Computed values

PtBaSi (P213) was studied in PBEsol, where its volume equals 24.3 Å3/atom.
Within PET-MAD-S 1.6 (machine-learned potential), PbZrO3 (Amm2) (+3% biaxial strain in the (100) plane) is found to have a lowest optical phonon frequency at Γ (imaginary shown as negative) of -57.08 cm-1.
When SiC (cubic, F-43m) is measured, the smallest direct gap is 6.0 eV (300 K). 15R-SiC (R3m) was studied in PBE0, where its calculated Eg (direct) equals 5.028 eV.
Measurements on Si0.5Ge0.5 (diamond-type random alloy, Fd-3m) find a highest zone-centre phonon of 490 cm⁻¹ (film, 300 K, Raman scattering). SiGe (P3m1) was studied in AM05 (remark: without LO-TO splitting), where its highest optical phonon frequency at Γ equals 473 cm-1.
In experiments on ScF3 (Pm-3m), the volume is 16.15 Å³/atom (300 K, diffraction). Within r2SCAN, ReO3-type ScF3 is found to have a volume of 16.5 Å3/atom.
Within PBE+D3(BJ), Zr2S3Se (P3m1) is found to have an arithmetic mean of the Voigt and Reuss shear moduli of 27.92 GPa, an E_VRH of 67.86 GPa, a C11 of 131.2 GPa, a C12 of 26.07 GPa and a C13 of 9.80 GPa.
Al2CoPt (Fm-3m) was studied in r2SCAN (remark: without LO-TO splitting), where its highest optical phonon frequency at Γ equals 327 cm-1.
Nb2SnBaO6 (P4/mmm) was studied in MACE-MPA-0 (machine-learned potential), where its K0 equals 175 GPa.
ZnMgO2 (P3m1) (biaxially strained by -4.5% in the (0001) plane) was studied in PBEsol, where its low-frequency dielectric constant equals 7.1.
Within PBE, HgCdK2Cl6 (P4/mmm) (remark: doubtful: the gap is so narrow that the bands may be crossed or inverted) is found to have a calculated Eg (direct) of 1.680 eV.
PbCa3F8 (Cmmm) (biaxially strained by -1.5% in the (001) plane) was studied in PBEsol, where its volume equals 14.1 Å3/atom.
Ta2YLuO8 (C2) was studied in PBE0+D3(BJ), where its calculated VBM–CBM gap equals 6.43 eV.
Experimentally, ZrSiO4 (I41/amd) has a volume of 10.90 Å³/atom (diffraction). Within rigid-ion Morse (force field), ZrSiO4 (P21212) is found to have a volume of 10.5 Å3/atom.
Within PBE+U, HgCd3O4 (Pm-3m) is found to have a density of states within about 0.4 eV of the Fermi energy of 0.090 states/eV per atom.
Al2NiCo (P4/mmm) (biaxially strained by +1.2% in the (100) plane) was studied in LDA (remark: without LO-TO splitting), where its highest optical phonon frequency at Γ equals 387 cm-1.
Within LDA, Nb2MnCo3 (P63/mmc) (remark: doubtful: the smearing may have much effect on the result) is found to have a density of states within about 0.4 eV of the Fermi energy of 1.358 states/eV per atom and a max. atomic spin moment ms of 0.000 μB.